Computed values

LDA gives Ge2Sn2TeSSe2 (space group Cm) (remark: doubtful: the gap is so narrow that the bands may be crossed or inverted) a calculated bandgap of 0.09 eV. r2SCAN+D3(BJ) gives HfSnS4 (space group P3m1, trigonal) a calculated bandgap of 1.51 eV. HSE06 gives Li3RhO4 (space group Cmmm, orthorhombic) a calculated bandgap of 2.13 eV. PBEsol+SOC predicts that CsH2N (space group Cm) (+1% biaxial strain in the (100) plane) has a calculated bandgap of 1.82 eV. PBEsol predicts that Cs4HCl2Br (space group P2/m, monoclinic) has a calculated bandgap of 3.19 eV. GW (G₀W₀@HSE06) gives Cu2In2SO3 (space group Cm) a calculated bandgap of 1.53 eV. HSE06 predicts that RbLaIn2Br6 (space group R3) has a calculated bandgap of 3.97 eV. HISS gives SrMgIn4Pd2 (space group Immm, orthorhombic) a calculated bandgap of 0.00 eV. HSE06 gives KAuS (space group Cmcm, orthorhombic) a calculated bandgap of 2.95 eV. HSE06 gives AgPtPd2 (space group P4/mmm, tetragonal) a calculated bandgap of 0.00 eV. DD-PBE0 gives La2HfZrO7 (space group Cm, monoclinic) a calculated bandgap of 6.65 eV. GW (G₀W₀@r2SCAN) gives Pb5SSe3Te (space group R3m, rhombohedral) a calculated bandgap of 0.80 eV. HISS predicts that W2NiSi (space group P4/mmm, tetragonal) has a calculated bandgap of 0.00 eV. mBJ predicts that K2SnHfTe4 (space group P2/m, monoclinic) has a calculated bandgap of 0.33 eV. r2SCAN predicts that ordered ZnS0.2Te0.8 (space group Imm2, orthorhombic) has a calculated bandgap of 1.47 eV. HSE06 predicts that LiCdInSe3 (space group P1, triclinic) has a calculated bandgap of 2.02 eV. TPSS gives ZrZn2Ga (space group P4/mmm) a calculated bandgap of 0.00 eV. HSE06 predicts that ordered Ba0.5Sr0.5Te (space group R-3m, rhombohedral) has a calculated bandgap of 2.37 eV. GW (G₀W₀@PBE) gives Na2MgHgF6 (space group R3, rhombohedral) (-1% uniaxial strain along [1-100]) a calculated bandgap of 6.04 eV. HISS gives Ti2Te (space group P6_3/mmc, hexagonal) (on the lattice of Pt2Te) a calculated bandgap of 0.00 eV. LAK predicts that CsRbSnBrCl3I2 (space group C2) has a calculated bandgap of 2.02 eV. SCAN gives Hf3ZrAl2 (space group P-3m1) (on the lattice of Hf3NbAl2) a calculated bandgap of 0.00 eV. HSE06 predicts that AgHg2AlSe4 (space group I-42m, tetragonal) has a calculated bandgap of 0.95 eV. vdW-DF2 predicts that LiN3 (space group C2/m) has a calculated bandgap of 3.60 eV. Experimentally, Cd0.25Zn0.75Se (alloy, F-43m) has a band gap of 2.46 eV (film, 15 K, photoluminescence). r2SCAN-L gives ordered Cd0.25Zn0.75Se (space group R3m, rhombohedral) a calculated bandgap of 1.13 eV. HSE06 predicts that MoAl2Cu (space group Pmmm) (on the lattice of MoPt2Cu) has a calculated bandgap of 0.00 eV. PBEsol+D3(BJ) predicts that TlKF2 (space group R-3m, rhombohedral) has a calculated bandgap of 3.38 eV. HSE06 predicts that Cd2ZnS3 (space group P3m1, trigonal) has a calculated bandgap of 2.27 eV. HSE06 predicts that YCuGe (space group P6_3mc, hexagonal) (on the lattice of YAuGe) has a calculated bandgap of 0.00 eV. HSE06 predicts that Sc5C (space group R-3m) has a calculated bandgap of 0.00 eV. Experimentally, unstrained Ta2C (P-3m1) has a band gap of 0 eV (a metal, no gap). r2SCAN predicts that alpha-Ta2C (space group P-3m1) (+0.8% biaxial strain in the (11-20) plane) has a calculated bandgap of 0.00 eV. HSE06 predicts that CsAlC2S6 (space group R-3) has a calculated bandgap of 1.83 eV.